Simulation summary

Task: estimate the PBEsol0 result for SnSr₄Te₅ in #166.
Answer: calculated lowest direct band-gap energy E_dir 2.553 eV

Task: estimate the HSE12 result for PtSn₃S₆Se₂ in #156 (-1.2% strain applied along the [112̄0] axis).
Answer: calculated lowest direct band-gap energy E_dir 2.452 eV

Task: estimate the PBEsol result for Al₂Ga₂As₃Sb in #35 (+2% strain applied along the [010] axis).
Answer: calculated lowest direct band-gap energy E_dir 0.300 eV

Task: estimate the BLYP result for Al₃InP₃Sb in #25 ((001) plane strained biaxially by +1.5%).
Answer: calculated lowest direct band-gap energy E_dir 1.150 eV

Task: estimate the HSE06 result for MgZnO2 in Cmmm.
Answer: calculated lowest direct band-gap energy E_dir 3.781 eV
Experimentally, MgZnO2 (alloy, P63mc) has a band gap of 4.5 eV (film).

Q: What does rVV10 give for ScRhBr₆ in #5?
A: The calculated lowest direct band-gap energy E_dir is 1.386 eV.

Q: What does PBEsol give for Ti₂CaSrN₄ in #99?
A: The calculated lowest direct band-gap energy E_dir is 0.710 eV.

Task: estimate the r²SCAN result for InGaZnO₄ (indium gallium zinc oxide) in #160 ((0001) plane strained biaxially by +2%).
Answer: calculated lowest direct band-gap energy E_dir 1.704 eV
Experiment gives unstrained InGaZnO4 (R-3m) a band gap of 3.5 eV (single crystal).

Q: What does evGW@r²SCAN give for SnInS₃ in #162?
A: The calculated lowest direct band-gap energy E_dir is 2.142 eV.

Q: What does ωB97X give for Sc₂MgGeO₆ in #148?
A: The calculated lowest direct band-gap energy E_dir is 11.92 eV.

Q: What does SCAN0 give for GaAs in P42/mnm?
A: The calculated lowest direct band-gap energy E_dir is 2.137 eV.
As measured, GaAs (sphalerite, F-43m) has a band gap of 1.43 eV (at Γ).

Q: What does LDA give for YLi₂NaAs₂ in #164?
A: The calculated lowest direct band-gap energy E_dir is 1.202 eV.